First-principles data

Within PBE+U, Zn9GdLi2 (C2/m) is found to have a lattice constant a of 12.57 Å, a lattice constant b of 10.54 Å, a lattice constant c of 6.826 Å and a β of the conventional cell of 122.3 °.
IrMnO4 (P2/m) (+2% equibiaxial strain in (100)) was studied in hybrid DFT (HSE06) (remark: doubtful), where its net magnetic moment equals 0.3 μB per atom.
Within mBEEF, MnGa4CuSe8 (R3m) (+4.5% equibiaxial strain in (0001)) is found to have a net magnetic moment of 0.3 μB per atom.
Within DFT-PBEsol, Gd2CN2O2 (P-3m1) (-0.75% equibiaxial strain in (0001)) is found to have a lattice constant a of 3.725 Å, a lattice constant c of 8.210 Å, a density of 6.506 g/cm³, a mean distance to the nearest neighbour of 1.809 Å, a shortest distance from C to its first shell of neighbours of 1.233 Å and a longest distance from C to its first shell of neighbours of 1.233 Å. When unstrained Gd2CN2O2 (P-3m1) is measured, a = 3.781 Å (powder X-ray diffraction).
MoV2O8 (C2/m) (P = 2 GPa) was studied in DFT (r2SCAN), where its volume equals 12 Å³ per atom. As measured, MoV2O8 (Cmm2) at ambient pressure has a volume of 13.18 Å³/atom (diffraction).
Within HSE12s, PdFeP (P4/nmm) is found to have a net magnetic moment of 0.7 μB per atom.
BiSr2SbO4BrCl (Pm) (P = 4 GPa) was studied in HSE12s, where its theoretical smallest direct gap equals 4.858 eV.
BiBa2AsO6 (R-3) (using the Ba2BiSbO6 cell parameters) was studied in DD-PBE0, where its theoretical smallest direct gap equals 3.265 eV.